Computed values

revPBE predicts that GaSc3N4 (space group P-43m, No. 215) has a calculated band-gap energy of 2.0 eV.

As measured, unstrained NaSbO3 (ilmenite, R-3) has a band gap of 3.6 eV. HSE06@PBE predicts that ilmenite NaSbO3 (-1.2% isotropic strain within the (0001) plane) has a calculated band-gap energy of 4.5 eV.

HSE06@PBE gives Ge3Si3N8 (space group R3) (+0.8% biaxial strain in the (0001) plane) a calculated band-gap energy of 4.5 eV.

HSE06@PBE gives Mg2PCl (space group R3m, No. 160) (+2.4% isotropic strain within the (0001) plane) a calculated band-gap energy of 1.0 eV.

DFT-PBEsol predicts that Ga3NAs2 (space group P3m1, No. 156) (lattice fixed to that of Ga3NSb2) has a calculated band-gap energy of 0.0 eV.

DFT-HSE06 predicts that MgZnW2O8 (space group P2, No. 3) has a calculated band-gap energy of 4.3 eV.

DFT-HSE06 predicts that CuInW2O8 (space group P2) has a calculated band-gap energy of 1.5 eV.

DFT-HSE06 predicts that ZrSiTe (space group P4/nmm) (+1% biaxial strain in the (100) plane) has a calculated band-gap energy of 0.0 eV.

Experimentally, In0.75Ga0.25P (P63mc) has a band gap of 1.6 eV (nanostructure, 10 K, photoluminescence assigned to band-to-band emission). DFT-HSE06 gives In3GaP4 (space group P-43m, No. 215) a calculated band-gap energy of 1.7 eV.

HSE06@PBE predicts that Cd4S3Se (space group Cm) (-3% biaxial strain in the (001) plane) has a calculated band-gap energy of 1.7 eV.

GFN1-xTB (tight binding) predicts that a sheet of ZrTiS2Se2 (+1% uniaxial strain along a shortest lattice vector) has a calculated band-gap energy of 0.2 eV.

HSE06@PBE predicts that CdZn2O3 (space group Imm2, No. 44) (-0.75% isotropic strain within the (001) plane) has a calculated band-gap energy of 1.7 eV.

In the lab, unstrained LaAlO3 (R-3c) shows a band gap of 5.6 eV (single crystal, optical measurement). GW (G0W0@PBEsol) gives LaAlO3 (space group Imma) (+3.6% biaxial strain in the (001) plane) a calculated band-gap energy of 5.2 eV.

DFT (LDA) gives InGaS2 (space group P-6m2, No. 187) (lattice fixed to that of InGaSe2) a calculated band-gap energy of 0.5 eV.

DFT (LDA) gives NbCu (space group R-3m, No. 166) a calculated band-gap energy of 0.0 eV.

PBE+D3 gives KLaCd2O4 (space group P4/mmm, No. 123) (-0.5% axial strain in the [100] direction) a calculated band-gap energy of 0.0 eV.

DFT-PBE predicts that La4Y2O9 (space group C2/m, No. 12) has a calculated band-gap energy of 3.9 eV.

DFT-PBEsol gives InGa2N2Bi (space group P3m1) a calculated band-gap energy of 0.0 eV.

PBE0@PBE predicts that an atomically thin sheet of ZrNCl (uniaxial ΔL/L_0 = -1.5% along the in-plane direction orthogonal to a shortest lattice vector) has a calculated band-gap energy of 3.8 eV.

Experimentally, CuInTe2 (I-42d) has a band gap of 0.95 eV (chalcopyrite, 298 K). PW91 gives CuInTe2 (space group I-42d) a calculated band-gap energy of 0.0 eV.

DFT-HSE06 gives SrMn2As2 (space group P-3m1, No. 164) (AFM, alternating (11-20) planes) a calculated band-gap energy of 1.0 eV.

Experimentally, unstrained ZnS (β, F-43m) has a band gap of 3.6 eV (0 K). HSE06@PBE gives zinc blende ZnS (space group F-43m, No. 216) (+0.75% axial strain in the [111] direction) a calculated band-gap energy of 3.4 eV.

r2SCAN+D3(BJ) gives brucite MgH2O2 (space group P-3m1, No. 164) ([0001], [1-100] shear strain component = +2.25%) a calculated band-gap energy of 5.3 eV.

As measured, ZnLa (Pm-3m) has a band gap of 0 eV (B2, a metal, no gap). rev-vdW-DF2 predicts that CsCl-type ZnLa has a calculated band-gap energy of 0.0 eV.